cinnabar-type HgSe (space group P3_121) | DFT-PBEsol | hole mass (harmonic mean over directions) 3.797 m_e [lab value: HgSe (zinc blende, F-43m): hole mass = 0.78 m_e (single value)]
rock-salt CdO | DFT-HSE06 | calculated smallest direct gap 2.229 eV [lab value: smallest direct gap = 2.3 eV (rocksalt, optical band gap)]
ordered CdS0.75Se0.25 (space group Amm2), uniaxial [010] strain of -1.5% | DFT-PBE | longest distance from Cd to its first shell of neighbours 2.654 Å | mean transverse strain 0.526 %
PbS2 (space group I4/mcm), (100) in-plane biaxial strain of +0.5% | DFT-PBE | energy relative to the unstrained cell 0.204 meV/atom | mean in-plane stress, positive in tension 0.266 GPa
PbVCs2Br6 (space group Fm-3m) | DFT-PBEsol | volume 33.9 Å³ per atom
VWSe2Te2 (space group P-6m2), lattice parameters set to WMoSe2Te2 values | rev-vdW-DF2 | net magnetic moment 0.14 μB per atom
cubic PbCsCl3 (space group Pm-3m), P = 2 GPa | PET-MAD-S 1.6+D3(BJ) (machine-learned potential) | volume 33.6 Å³ per atom [lab value: PbCsCl3 (Pm-3m) at ambient pressure: volume = 35.22 Å³/atom (diffraction)]
TaTiN2 (space group R-3m) | DFT-PBE | density of states within about 0.2 eV of the Fermi level 0.434 states/eV per atom | mean Fermi velocity 7.901 10⁵ m/s | shear modulus (Hill average) 162.2 GPa | Young's modulus (Hill average) 411.8 GPa | elastic constant C11 500.0 GPa | elastic constant C12 164.0 GPa
Al4Te2SeS (space group Pm) | PBE+D3(BJ) (remark: doubtful) | mean electronic relative permittivity 7.552 | long-wavelength refractive index (mean over directions) 2.748
BaNi2GeSn (space group I4mm) | DFT-PBE | volume 22.4 Å³ per atom
In3PAs2 (space group Imm2) | DFT-PBE (remark: doubtful) | elastic Debye temperature 247.4 K
Cd3Y (space group Fm-3m) | DFT-PBE | lattice constant a 7.195 Å | density 7.599 g/cm³ | mean distance to the nearest neighbour 3.116 Å [lab value: a = 7.412 Å (diffraction)]
1T-PtSe2 (space group P-3m1) | vdW-DF-cx | density of states within about 0.2 eV of the Fermi level 0.248 states/eV per atom | mean Fermi velocity 4.647 10⁵ m/s
cubic CsPbBr3 (space group Pm-3m) | LDA (VWN) | hole mass (harmonic mean over directions) 0.134 m_e [lab value: CsPbBr3 (Pnma): hole mass = 0.26 m_e (angle-resolved photoelectron spectroscopy)]
ordered Si0.5Ge0.5 (space group P3m1) | DFT-PBEsol | formation energy 0.02 eV per atom
AlNi2As (space group Pmc2_1), (100) in-plane biaxial strain of +1% | DFT-PBEsol | density of states within about 0.2 eV of the Fermi level 0.359 states/eV per atom | energy relative to the unstrained cell 1.193 meV/atom | mean in-plane stress, positive in tension 1.573 GPa
YNaAsBr (space group R3m), (0001) in-plane biaxial strain of +2% | DFT-r2SCAN | static dielectric constant 14.8
Zr2PbSnO6 (space group Pmm2) | DFT (LDA) | volume 13.9 Å³ per atom
zinc-blende ZnO, uniaxial [111] strain of +1.5% | PET-OMat-S (machine-learned potential) | energy relative to the unstrained cell 1.453 meV/atom | uniaxial stress, positive in tension 2.525 GPa
AsNbO4 (space group Cmmm) | DFT-r2SCAN | hole mass (harmonic mean over directions) 1.194 m_e
ordered ZnS0.5Se0.5 (space group P3m1), (0001) in-plane biaxial strain of -2.4% | DFT-PBEsol | hole mass (harmonic mean over directions) 0.360 m_e | energy relative to the unstrained cell 11.97 meV/atom | mean in-plane stress, positive in tension -3.694 GPa
2H-GaAs, uniaxial [0001] strain of +3.6% | GFN1-xTB (tight binding) | volume 24.6 Å³ per atom [lab value: unstrained GaAs (F-43m): volume = 22.59 Å³/atom (diffraction)]
ordered Zr0.5Ti0.5O2 (space group I-4m2), -3% (001) biaxial strain, out-of-plane dimension fixed | MACE-MPA-0+D3(BJ) (machine-learned potential) (remark: without LO-TO splitting) | highest zone-center phonon frequency 724 cm⁻¹ [lab value: unstrained Zr0.5Ti0.5O2 (zirconium titanate, Zr/Ti disordered, Pbcn): highest zone-centre phonon = 790 cm⁻¹ (powder, Raman spectroscopy)]
MoHfTiSi6 (space group P2) | WC | density of states within about 0.2 eV of the Fermi level 0.266 states/eV per atom
AlInS3 (space group P6_3/mmc) | PET-OMAD-S (machine-learned potential) | volume 20.4 Å³ per atom
ZnMg2O3 (space group P-3m1) | PBEsol+D3(BJ) | lowest optical phonon at the zone centre (negative if imaginary) 147.4 cm⁻¹ | mean electronic relative permittivity 3.751 | long-wavelength refractive index (mean over directions) 1.937 | birefringence (extraordinary less ordinary index) -0.021
K2NiF4-type CoK2F4 | DFT-r2SCAN | volume 15.2 Å³ per atom
SnKCsN2 (space group P-4m2) | DFT-PBEsol | density of states within about 0.2 eV of the Fermi level 0.799 states/eV per atom
Ti3Zn (space group Pmm2) | PET-OMat-S (machine-learned potential) | bulk modulus 101 GPa
NbTa2Ge6 (space group C222), (010) in-plane biaxial strain of +3% | DFT-PBEsol | longest distance from Ta to its first shell of neighbours 2.926 Å | strain normal to the (010) plane -1.318 %
Mo2WReO12 (space group I4mm), uniaxial [001] strain of +2.4% | MACE-MPA-0 (machine-learned potential) | volume 14.7 Å³ per atom
CoBiO3 (space group R3c), (0001) in-plane biaxial strain of -1% | DFT-PBEsol | energy relative to the unstrained cell 2.498 meV/atom | mean in-plane stress, positive in tension -3.397 GPa